{"formula": "monoclinic SnPt2SSe5", "sg": "Cm, #8", "case": "nanosheet, 1-layer", "xc": "vdW-DF-cx", "computed smallest direct gap [eV]": 1.345}
{"formula": "zincblende gallium phosphide", "sg": "F-43m, #216", "case": "(110) facet, film thickness 17.5 Å", "xc": "DFT (PBE)", "computed smallest direct gap [eV]": 1.653, "lab value": "bulk GaP (zincblende, F-43m): smallest direct gap = 2.78 eV (300 K)"}
{"formula": "rhombohedral ZnCl2 (zinc chloride)", "sg": "R-3m, #166", "case": "nanosheet, 3 monolayers", "xc": "DFT-LDA", "computed smallest direct gap [eV]": 4.015}
{"formula": "rhombohedral ordered CdS0.5Se0.5", "sg": "R-3m, #166", "case": "(11-20) facet, film thickness 7.9 Å", "xc": "DFT (PBE)", "computed smallest direct gap [eV]": 0.258}
{"formula": "rhombohedral CaCN2 (calcium cyanamide)", "sg": "R-3m, #166", "case": "(11-20) facet, film thickness 7.4 Å", "xc": "DFT (PBE)", "computed smallest direct gap [eV]": 3.172}
{"formula": "monoclinic ordered Ga0.2Al0.8P0.8As0.2", "sg": "Cm, #8", "xc": "DFT (PBE)", "computed smallest direct gap [eV]": 1.769}
{"formula": "Sb4SeTe5", "sg": "C2/m", "case": "(010) surface, 8.5 Å film", "xc": "HSE06 hybrid DFT", "computed smallest direct gap [eV]": 1.201}
{"formula": "trigonal ordered Zn0.5Hg0.5S0.5Te0.5", "sg": "P3m1, #156", "case": "(11-20) facet, film thickness 6.5 Å", "xc": "DFT (PBE)", "computed smallest direct gap [eV]": 1.390}
{"formula": "tetragonal HfSiO4 (hafnium silicate)", "sg": "I41/amd, #141", "case": "(110) facet, film thickness 9.3 Å", "xc": "DFT-LDA", "computed smallest direct gap [eV]": 4.496}
{"formula": "orthorhombic GaAl2N3", "sg": "Imm2, #44", "xc": "HSE06@PBE", "computed smallest direct gap [eV]": 4.589, "lab value": "GaAl2N3 (alloy, P63mc): band gap = 4.87 eV (film, optical transmittance and reflectance)"}
{"formula": "cubic Ca2OsH6", "sg": "Fm-3m, #225", "case": "(111) facet, film thickness 8.3 Å", "xc": "PBE0@PBE", "computed smallest direct gap [eV]": 4.590}
{"formula": "A-type yttrium oxide", "case": "(0001) facet, film thickness 17.4 Å", "xc": "r2SCAN meta-GGA", "computed smallest direct gap [eV]": 4.854, "lab value": "bulk Y2O3 (Ia-3): band gap = 5.8 eV"}
{"formula": "hexagonal lutetium oxide", "case": "(0001) facet, film thickness 5.7 Å", "xc": "HSE06@PBE", "computed smallest direct gap [eV]": 5.608, "lab value": "bulk Lu2O3 (Ia-3): band gap = 5.5 eV (optical edge)"}
{"formula": "matlockite-type SrFBr", "case": "(100) facet, film thickness 10.4 Å", "xc": "rVV10", "computed smallest direct gap [eV]": 3.888}
{"formula": "hexagonal KSrCO3F", "sg": "P-6m2, #187", "case": "(11-20) facet, film thickness 13.1 Å", "xc": "HSE06@PBE", "computed smallest direct gap [eV]": 5.335, "lab value": "bulk KSrCO3F (P-6m2): optical gap = 6.36 eV (single crystal, UV transmission cut-off wavelength)"}
{"formula": "orthorhombic BiSeCl (bismuth selenochloride)", "sg": "Pnma, #62", "case": "(001) facet, film thickness 11.2 Å", "xc": "HSE06@PBE", "computed smallest direct gap [eV]": 2.467}